First-principles data

Calculations on rhombohedral Li4YZnP3 (R3m) (start: r²SCAN, carriers: electrons) with G0W0@r²SCAN, with spin-orbit coupling where it matters, at 300 K yield a DOS mass of electrons mde from G0W0 quasiparticle bands of 1.71 m_e.
Calculations on monoclinic Ca2AuBi (P21/m) with DFT-r2SCAN yield a calculated Eg^dir of 0.98 eV.
When TiS3 (P21/m) is measured, the band gap is 0.9 eV (77 K, photocurrent spectroscopy). With DFT-HSE06, we obtain for monoclinic titanium trisulfide (TiS3) (P21/m) a calculated band-gap energy of 1.08 eV.
Calculations on orthorhombic ordered Hf0.5Zr0.5O2 (Pmma) (temperature: 300) with Boltzmann equation in r²SCAN yield an isotropic average of the lattice thermal conductivity tensor at 300 K (Boltzmann transport, r2SCAN meta-GGA) of 13.06 W/m·K, a κ_lat along the lowest-conductivity axis (T = 300 K, r²SCAN) of 6.28 W/m·K, a κL,max/κL,min (r2SCAN, 300 K) of 2.7, a mean phonon Γ/ω (r2SCAN, 300 K) of 1.7 % and a ratio of coherence conductivity κc to total lattice thermal conductivity κL at 300 K (BTE with the r2SCAN functional) of 2.63 %.
Calculations on Cs2GeCl3F (Pnma) with DFT-r2SCAN yield a calculated band-gap energy of 3.27 eV.
Calculations on orthorhombic Mg5Si2N6 (C222) with MPB, on r²SCAN with the gap of HSE06 yield a lower wavelength bound of a waveguide's anomalous-dispersion regime of 661 nm.
Calculations on trigonal TlBi (P3m1) with r²SCAN+rVV10 yield a ρ_calc of 10.90 g cm⁻³, a decomposition energy (negative if stable) of 15 meV atom⁻¹, an E_coh per atom of 2.46 eV atom⁻¹ and a DOS at EF of 0.43 per eV per atom.
As measured, GaF3 (R-3c) has a density of 4.47 g/cm³ (298 K) and a cohesive energy of 4.35 eV per atom (heats of formation). Calculations on alpha-gallium trifluoride with DFT-r2SCAN yield a ρ_calc of 4.56 g cm⁻³ and an E_coh per atom of 4.27 eV atom⁻¹.
Calculations on rhombohedral Nb2O3F3 (R-3m) with r²SCAN+rVV10 yield a mean atomic volume of 15.5 Å³/atom.
With DFT-r2SCAN, we obtain for rhombohedral Li6LaSb3 (R-3m) (temperature: 300) a largest principal value of the r2SCAN BTE lattice thermal conductivity tensor at 300 K of 2.15 W/m·K, an isotopically pure average lattice thermal conductivity at 300 K (r2SCAN, BTE) of 1.97 W/m·K, a r2SCAN BTE 4ph share of heat-carrying phonon scattering at T = 300 K of 23.0 %, a phonon mean-free-path at a normalised accumulated thermal conductivity of 0.5 at 300 K (Peierls–Boltzmann equation, r²SCAN) of 21.2 nm, a κ_lat along the a axis at 300 K from the phonon Boltzmann equation in r2SCAN of 2.15 W/m·K and a lattice thermal conductivity along the b axis at 300 K (BTE, r2SCAN) of 2.15 W/m·K.
Calculations on rhombohedral CuTaO3 (R-3c) with r²SCAN+U yield a shear modulus of 85.7 GPa and a Young's modulus E of 228 GPa.
With DFT-HSE06, we obtain for monoclinic Cu3CoAl2O6 (C2/m) a calculated band-gap energy of 2.92 eV.
With DFT-HSE06, we obtain for monoclinic lead metaniobate (PbNb2O6) (C2/c) a calculated Eg^dir of 4.01 eV.
With DFT-r2SCAN, we obtain for cubic Ni2AlSi (Fm-3m) an incompressibility of 203 GPa.
With DD-r²SCANH with spin-orbit coupling, we obtain for rhombohedral ScInO3 (R-3) a calculated band-gap energy of 5.85 eV.
Calculations on hexagonal ZnMoN2 (P63mc) with r²SCANh, of the electrons alone, at long wavelengths yield an optical anisotropy Δn of 0.630 and a refractive index (RI) of 3.491.
Calculations on stannite Cu2HgSiTe4 (I-42m) (temperature: 600, bands: hse06, carriers: electrons, doping: 19) with r²SCAN's bands fitted to HSE06's (with spin-orbit coupling) yield a HSE06+SOC band gap of the bands used of 0.68 eV.
Calculations on the (110) surface of Bi2Ir2O7 (Fd-3m) with DFT-r2SCAN yield an E_surf of 1.31 J/m².
Calculations on tetragonal ordered BeTe0.25Se0.75 (I-42m) (bands: hse06, direction: fastest, kelvin: 300, field: 100, length: 50, deformation: 1.22) with ensemble Monte Carlo (on r²SCAN's valleys corrected by HSE06, with an input set by hand) (remark: with an input chosen by hand) yield a μe along the field (Monte Carlo) of 610 cm²/Vs.
Calculations on orthorhombic RbK2InAs2 (Ibam) (temperature: 300) with r²SCAN+rVV10 yield a largest principal value of the r2SCAN BTE lattice thermal conductivity tensor at 300 K of 0.70 W/m·K, an isotopically pure average lattice thermal conductivity at 300 K (r2SCAN, BTE) of 0.66 W/m·K, a r2SCAN BTE 4ph share of heat-carrying phonon scattering at T = 300 K of 17.0 %, a phonon mean-free-path at a normalised accumulated thermal conductivity of 0.5 at 300 K (Peierls–Boltzmann equation, r²SCAN) of 6.3 nm, a κ_lat along the a axis at 300 K from the phonon Boltzmann equation in r2SCAN of 0.69 W/m·K and a lattice thermal conductivity along the b axis at 300 K (BTE, r2SCAN) of 0.60 W/m·K.
With PBEsol+U, of the electrons alone, at long wavelengths, we obtain for tetragonal Mg4FeO5 (I4/m) an optical anisotropy Δn of 0.053 and a refractive index (RI) of 1.927.
Calculations on orthorhombic BeSi2O5 (Pnma) with DFT-r2SCAN yield an incompressibility of 204 GPa.
Calculations on tetragonal HgBe4Te5 (I-4) with HSEsol yield a calculated Eg^dir of 2.96 eV, a calculated Eg (with SOC) of 2.18 eV, a ρ_calc of 6.09 g cm⁻³ and a decomposition energy (negative if stable) of 21 meV atom⁻¹.
With DFT-r2SCAN, we obtain for tetragonal Fe3Co9Si3B (I4mm) a calculated band-gap energy of 0.00 eV.